Simulation summary

We ran PW91 on the (010) surface of YZrPt2 (Amm2) (3.5 Å film) and found that its electron work function is 2.22 eV.
When a (111) slab of AuGa2 (about 7 Å thick, with aluminum in place of the outermost gallium) is calculated with PBE, the electron work function is 4.20 eV.
When CaGa3Si (100) (I4mm, tetragonal) (4.5 Å slab) is calculated with PBE+D3, the electron work function is 4.19 eV.
We ran PBE+D3(BJ) on a sheet of HfSeTe (P3m1) (2 layers) (remark: doubtful) and found that its electron work function is 4.74 eV.
When hexagonal MoP (11-20) (9.6 Å slab) is calculated with PBEsol, the electron work function is 4.60 eV.
We ran HSE06 on a 2D slab of NaO4TiW (P3m1, trigonal) (1-layer) (remark: doubtful: this k-mesh is coarse for a metal) and found that its electron work function is 7.01 eV.
When a 2D slab of 1T-S2Ta (4 monolayers) is calculated with r²SCAN, the electron work function is 5.20 eV. Experimentally, S2Ta (P-3m1) has a work function of 5.2 eV.
When a 2D slab of HfSe4Ta (C2/m, monoclinic) (2 monolayers) is calculated with PBE+D3(BJ), the electron work function is 4.84 eV.
When BaCuF4 (010) (Cmc2_1, orthorhombic) (21.4 Å slab) is calculated with PBEsol, the electron work function is 5.87 eV.
We ran PBE on C3NbTaV (010) (Imm2, orthorhombic) (4.4 Å slab) and found that its electron work function is 3.50 eV.
We ran PBEsol on a (110) film of NiCuAl (about 12 Å thick, with Ga for the outermost Al) and found that its electron work function is 4.85 eV.
We ran PBE+D3(BJ) on a sheet of 2H-VS2 (P63/mmc) (2 layers) and found that its electron work function is 5.97 eV.
We ran LDA on the (010) surface of HfPtSi2 (Pmc21) (13.6 Å film) and found that its electron work function is 3.67 eV.
When a sheet of TiPtSe3Te is calculated with PBEsol (remark: doubtful), the electron work function is 4.48 eV.
We ran PBE on Ta (110) (Im-3m, cubic) (13.9 Å slab) and found that its electron work function is 4.92 eV. In experiments on the (110) surface of Ta (Im-3m), the work function is 4.74 eV (single crystal, (110) face, recommended from several methods).
We ran r²SCAN on BaMn2P2 (101) (I4/mmm, tetragonal) (3.6 Å slab) and found that its electron work function is 3.69 eV.